DFT results

crystal & symmetry & case & theory & remark & result & measured \\
\hline
BAl2Sb2As & P3m1 & - & PBEsol & - & crystal density 4.427 g/cm3; mean nearest-neighbour (NN) spacing 2.428 Å; unit-cell edge length a 4.047 Å; lattice constant c 10.14 Å; average nearest-neighbor distance at the 4-coordinate B site 2.372 Å & - \\
ZrSe3 & - & sheet, -0.8% biaxial strain in its plane & LDA & - & near-Fermi-level density of states (DOS, window half-width ≈ 0.2 eV) 0.137 states/eV per atom & - \\
SnGe$_{2}$N$_{4}$ & R3m, no. 160 & shear strain of +3.6% between the [1$\bar{1}$00] and [11$\bar{2}$0] directions & HSE06@PBE & - & calculated energy band gap 2.03 eV & - \\
M-yttrium orthotantalate & - & - & MACE-MPA-0+D3(BJ) (machine-learned potential) & - & mean atomic volume 12.4 Å³/atom & YTaO4 (P2/c): volume = 12.22 Å³/atom (diffraction) \\
PtNi$_{3}$Al$_{4}$ & Pm, no. 6 & ε = +3% along [010], all other strain components zero & PBEsol & - & mean nearest-neighbour (NN) spacing 2.448 Å; minimum distance from Al to its nearest neighbors 2.419 Å; longest Al bond length in the first coordination shell 2.998 Å & - \\
ordered Ta$_{0.5}$Nb$_{0.5}$N & Pm, no. 6 & (001) biaxial strain, ε$_{∥}$ = +2%, ε$_{⊥}$ = 0 & PET-OMAD-S (machine-learned potential) & - & energy relative to the unstrained structure 19.56 meV per atom; mean in-plane normal stress in the tension-positive convention 14.12 GPa & - \\
monoclinic dilithium sulfate & - & - & PBEsol & - & mean atomic volume 11.8 Å³/atom & volume = 11.70 Å³/atom (diffraction) \\
Ag$_{2}$GaAlO$_{4}$ & P$\bar{3}$m1, no. 164 & - & PBE & - & VRH shear modulus G 52.75 GPa; Young's modulus (Voigt–Reuss–Hill average) 141.2 GPa; elastic tensor component C$_{13}$ 65.41 GPa; elastic tensor component C$_{44}$ 18.24 GPa; Hill-averaged Poisson ratio 0.338 & - \\
yttrium triiodide (YI$_{3}$) & - & freestanding sheet, at the lattice parameters of BiI$_{3}$ & PBE & - & ionisation energy 6.69 eV & - \\
W$_{2}$MoN$_{3}$ & P$\bar{6}$m2, no. 187 & under biaxial strain of +2% in the (0001) plane & PET-MAD-S 1.6 (machine-learned potential) & - & energy relative to the unstrained structure 12.37 meV per atom; mean in-plane normal stress in the tension-positive convention 9.417 GPa & - \\
La$_{3}$AgSiS$_{7}$ & P6$_{3}$, no. 173 & [0001] axis strained uniaxially by -1.5% & PBEsol & - & calculated E$_{g}$^dir 1.930 eV & - \\
TaMoS2Se2 & P-6m2 & - & LDA & doubtful: it includes the strain energy of another functional's geometry & E$_{form}$ -0.98 eV/atom & - \\
LiNO3 & R-3c & uniaxial strain ∥ [11-20]: +2.25% & PBEsol & - & static k value 7.4 & - \\
WMo$_{3}$S$_{2}$Te$_{6}$ & P$\bar{6}$m2, no. 187 & - & rev-vdW-DF2 & - & calculated energy band gap 0.00 eV & - \\
bismuth arsenide (BiAs) & R3m, no. 160 & - & r2SCAN & without LO-TO splitting & top zone-centre optical mode 167 cm-1 & - \\
silver(I) sulfide (Ag$_{2}$S) & Cmcm, no. 63 & under biaxial strain of -1.2% in the (100) plane & PBEsol & - & calculated energy band gap 0.84 eV & unstrained Ag2S (P21/c): band gap = 1.1 eV (approximate value) \\
LiMg14Ga & Amm2 & - & PBE & doubtful: it includes the strain energy of another functional's geometry & E$_{form}$ -0.03 eV/atom & - \\
CaCu2SnSe4 & I-4 & - & PBE+D3 & doubtful: the gap is so narrow that the bands may be crossed or inverted & calculated E$_{g}$^dir 0.021 eV & - \\
WMoSe$_{2}$Te$_{2}$ & P$\bar{6}$m2, no. 187 & ε = +2.25% along [1$\bar{1}$00], all other strain components zero & HSE06@PBE & - & calculated energy band gap 1.03 eV & - \\
Zn2HfSiO6 & R3 & - & PBEsol & - & crystal density 7.122 g/cm3; mean nearest-neighbour (NN) spacing 1.873 Å; unit-cell edge length a 5.084 Å; lattice constant c 13.54 Å; average nearest-neighbor distance at the 6-coordinate Hf site 2.074 Å & - \\
Ti$_{3}$Nb$_{3}$Al$_{2}$C$_{4}$ & P3m1, no. 156 & - & PBE & - & near-Fermi-level density of states (DOS, window half-width ≈ 0.4 eV) 0.360 states/eV per atom & - \\
CdI2-type manganese diiodide & - & under 6 GPa & rev-vdW-DF2 & not the ground state & calculated energy band gap 0.27 eV & MnI2 (P-3m1): band gap = 4.4 eV (film, 1 layer, scanning tunnelling microscopy and spectroscopy) \\
Sr$_{2}$Cu$_{3}$O$_{4}$Cl$_{2}$ & I4/mmm, no. 139 & - & SevenNet-0 (machine-learned potential) & - & E$_{form}$ -1.56 eV/atom & - \\
cubic Laves phase CaNi$_{2}$ & - & - & r2SCAN & - & mean atomic volume 15.1 Å³/atom & - \\